With r2SCAN, we obtain for ordered Ba0.5Sr0.5YPd2 in Pmm2, #25 a calculated electronic band gap of 0.00 eV.
With HSE06, we obtain for HfAc2Te5 in Pnma, #62 a calculated electronic band gap of 1.16 eV.
Calculations on YRbS2 in R-3m, #166 with HSE06 yield a calculated electronic band gap of 3.30 eV. Experimentally, YRbS2 (R-3m) has a band gap of 4.04 eV (doped, band edge in photoluminescence excitation).
With HSE06, we obtain for Ga5ScLu2O12 in I41/acd, #142 a calculated electronic band gap of 5.29 eV.